First-principles data

PBEsol run on Ni3SnSe4 (space group Amm2) (remark: doubtful: it relaxed to a cell whose proportions differ from the given one's by over 8%) finished: volume = 20 Å³/atom
r2SCAN run on Y6SiSe3S2 (space group C2/m) finished: volume = 23 Å³/atom
r2SCAN run on Nb2SnO6 (space group C2/m) finished: volume = 14 Å³/atom; vs experiment: Nb2SnO6 (C2/c): volume = 12.87 Å³/atom (diffraction)
r2SCAN+rVV10 run on SrGe2Br6 (space group C2/m) finished: volume = 32 Å³/atom